{"formula": "Ga5N2P2Sb", "sg": "R3m", "case": "(11-20) surface, 3.6 Å film", "xc": "GGA-PBEsol", "calculated lowest direct band-gap energy E_dir [eV]": 1.746}
{"formula": "Rb2TeO2F4", "case": "(110)-oriented film, about 10 Å thick ({10-10} on the underlying hexagonal axes), with K for the outermost Rb", "xc": "HSE06 hybrid DFT", "calculated lowest direct band-gap energy E_dir [eV]": 5.030}
{"formula": "MgZnTe2 (0 1 0) surface", "sg": "#33", "case": "17.7 Å film", "xc": "HSE06 hybrid DFT", "calculated lowest direct band-gap energy E_dir [eV]": 2.981}
{"formula": "orthorhombic GeS", "sg": "Pnma", "case": "sheet, 1 layer", "xc": "PBE0@PBE", "calculated lowest direct band-gap energy E_dir [eV]": 3.117, "experiment": "bulk GeS (Pnma): smallest direct gap = 1.6 eV (single crystal, room-temperature absorption)"}